Simulation summary

Within HSEsol, MnP-type WP (Pnma) is found to have a theoretical bandgap of 0.0 eV. Experiment gives it a band gap of 0 eV (B31, a metal, no gap).
monoclinic Ta2Ca2O7 (#12) was studied in evGW0@r2SCAN, where its theoretical bandgap equals 6.9 eV.
monoclinic NaPS2 (#15) (lattice fixed to that of NaAsS2) was studied in DSH, where its theoretical bandgap equals 2.1 eV.
NbRuNiAl (I-4m2) (at 4 GPa) was studied in HSE06, where its theoretical bandgap equals 0.0 eV.
Mg5Pd (P4/mmm) was studied in optB88-vdW (remark: doubtful: it relaxed to a cell whose proportions differ from the given one's by over 8%), where its theoretical bandgap equals 0.0 eV.
Within PBEsol+DMFT, monoclinic V10ZrHf (#12) ((001) in-plane biaxial strain of +1.6%) is found to have a theoretical bandgap of 0.0 eV.
Within r2SCAN+D4, tetragonal In5P2As3 (#119) is found to have a theoretical bandgap of 0.5 eV. Measurements on In5P2As3 (alloy, F-43m) find a band gap of 0.79 eV (film, 77 K, photoluminescence).
Within HSEsol, tetragonal Pd4HfMg3 (#123) is found to have a theoretical bandgap of 0.0 eV.
rhombohedral PdBaH2 (#166) was studied in HSE06, where its theoretical bandgap equals 1.6 eV.
orthorhombic Sn2Cd2SSe2Te (#25) was studied in LDA, where its theoretical bandgap equals 0.0 eV.
tetragonal GeSiC2 (#115) ((001) in-plane biaxial strain of +3%) was studied in HSE06, where its theoretical bandgap equals 2.5 eV.
Within r2SCAN0, tetragonal Zn3Mg2O5 (#119) (at 6 GPa) is found to have a theoretical bandgap of 4.3 eV. Experimentally, Zn0.6Mg0.4O (alloy, wurtzite, P63mc) has an optical gap of 4.35 eV (film, 298 K, approximate, excitonic absorption edge, barrier layers, optical transmittance).
high-pressure δ-V2O5 (shear strain of +4.5% between the [001] and [010] directions) was studied in DD-PBE0, where its theoretical bandgap equals 2.4 eV. Measurements on unstrained V2O5 (Pmmn) find a band gap of 2.23 eV.
Within HSE06, NaN3 (C2/m) is found to have a theoretical bandgap of 5.4 eV.
SrNiGe2 (R-3m) was studied in WC, where its theoretical bandgap equals 0.0 eV.
orthorhombic InCuPt2 (#47) was studied in r²SCAN, where its theoretical bandgap equals 0.0 eV.